Simulation summary

cubic Ba2BiTaO6 [Fm-3m], +2% axial strain in the [111] direction / GGA-PBEsol / unit-cell edge length a: 8.583 Å / density: 7.993 g/cm3 / avg. NN distance rNN: 2.214 Å / shortest center-to-vertex distance in the O coordination polyhedron: 1.983 Å / maximum first-shell bond length around oxygen: 1.983 Å / average lateral strain: -0.787 %
GeBi2Te4, two-dimensional crystal, -1% uniaxial strain along the shortest lattice vector / GGA-PBEsol / ionization potential: 5.10 eV
BaAl2TiO6 [P4/mmm], on the lattice of BaAl2ZrO6 / GGA-PBEsol / calculated electronic band gap: 0.39 eV
AlB7N8 [Cmm2] / HSE06@PBE / calculated minimum direct band gap: 5.437 eV
Cd3Mn2Te5 [R-3m] / GGA-PBEsol (remark: not the ground state; without LO-TO splitting) / maximum zone-center phonon frequency (no LO-TO splitting): 166 cm⁻¹
TiSi3O8 [P-4m2], at 6 GPa / GGA-PBE / unit-cell edge length a: 5.329 Å / c-axis length: 7.667 Å / density: 1.984 g/cm3 / avg. NN distance rNN: 1.614 Å / mean distance between the titanium site and the 4 closest atoms: 1.769 Å
ScTaO4 [Cmc21] / GGA-PBEsol / calculated minimum direct band gap: 3.372 eV
PtMg2 [Fm-3m] / GGA-PBE / lowest ω_opt(Γ) (< 0 if imaginary): 192.6 cm⁻¹
HgIn2As2Br2 [C2], +2.25% [001]/[010] shear strain / GGA-PBE / avg. NN distance rNN: 2.634 Å / shortest center-to-vertex distance in the Br coordination polyhedron: 2.710 Å / maximum first-shell bond length around bromine: 2.876 Å
GeSi5N8 [Pm], ε_biax = -1.5% in the (001) plane / GGA-PBE / hole effective mass mh* harmonically averaged over directions: 1.196 m0 / strain energy Es: 6.818 meV per atom / ⟨σ∥⟩ (tension positive): -6.690 GPa
MnCuZnAl [P4mm], under 12 GPa / r2SCAN meta-GGA / net magnetization: 0.64 Bohr magnetons per atom
SnGeTe2 [Cm] / GGA-PBE / calculated electronic band gap: 0.26 eV
Ba2ZrTiO6 [P4/mmm], ε_biax = +3% in the (001) plane / rigid-ion Morse (force field) / strain energy Es: 23.12 meV per atom / ⟨σ∥⟩ (tension positive): 8.359 GPa
NaFeF3 [Cmcm], spin-paired calculation / GGA-PBE / volume: 11.1 A^3/atom; vs measured: NaFeF3 (Cmcm): volume = 11.95 Å³/atom (300 K, diffraction)
TaSe4 [P4/mcc] / r2SCAN meta-GGA / heat of formation: -0.55 eV/atom
GeSiO4 [Cmmm], +1.5% biaxial strain in the (001) plane / GGA-PBE / maximum first-shell bond length around oxygen: 1.994 Å / strain perpendicular to the (001) plane: -0.810 %
hexagonal NiSe [P63/mmc], at 2.5 GPa / DFT-LDA / density of states within about 0.2 eV of the Fermi energy: 0.593 states/eV per atom / avg. Fermi velocity vF: 4.393 10⁵ m/s
CoRh [C2/m] / GGA-PBEsol (remark: doubtful: it includes the strain energy of another functional's geometry) / heat of formation: 0.10 eV/atom
NaLaZn2Cd2P4 [Pm], +2% axial strain in the [010] direction / GGA-PBEsol / maximum first-shell bond length around cadmium: 2.626 Å / average lateral strain: -0.549 %
marcasite FeS2 [Pnnm], ε_biax = +3% in the (001) plane / WC (remark: doubtful) / hole effective mass mh* harmonically averaged over directions: 0.892 m0
NiCu2Zn [P4/mmm], -0.8% biaxial strain in the (001) plane / GGA-PBEsol / volume: 11.4 A^3/atom; vs measured: unstrained NiCu2Zn (P4/mmm): volume = 12.01 Å³/atom (diffraction)
β-tridymite SiO2 [P63/mmc], -3% axial strain in the [1-100] direction / HSE06 hybrid DFT / calculated minimum direct band gap: 7.068 eV; vs measured: unstrained SiO2 (P42/mnm): optical gap = 8.75 eV (single crystal, 290 K, optical absorption threshold)
La4Ni3O10 [I4/mmm], ε_biax = +1.6% in the (001) plane / GGA-PBEsol / density of states within about 0.4 eV of the Fermi energy: 0.242 states/eV per atom / strain energy Es: 4.681 meV per atom / ⟨σ∥⟩ (tension positive): 4.515 GPa
InGaTe2 [P4/mmm] / r²SCAN+D3(BJ) / density of states within about 0.2 eV of the Fermi energy: 0.421 states/eV per atom / avg. Fermi velocity vF: 7.989 10⁵ m/s